Formula & Space group & Method & Result & experiment \\
\hline
Zn$_2$Fe$_2$OTe$_3$ & No. 115 & r²SCAN & modulus of elasticity in shear 20 GPa; Young's modulus 55 GPa & - \\
manganese tetraboride & No. 58 & r²SCAN & volume per atom 7.2 Å^3/atom & MnB4 (C2/m): volume 7.33 Å³/atom (diffraction) \\
ScNb$_2$O$_6$ & No. 14 & r²SCAN & formation enthalpy -3.14 eV atom⁻¹ & - \\
ZrW$_7$ & No. 229 & r²SCAN & modulus of elasticity in shear 127 GPa; Young's modulus 332 GPa & - \\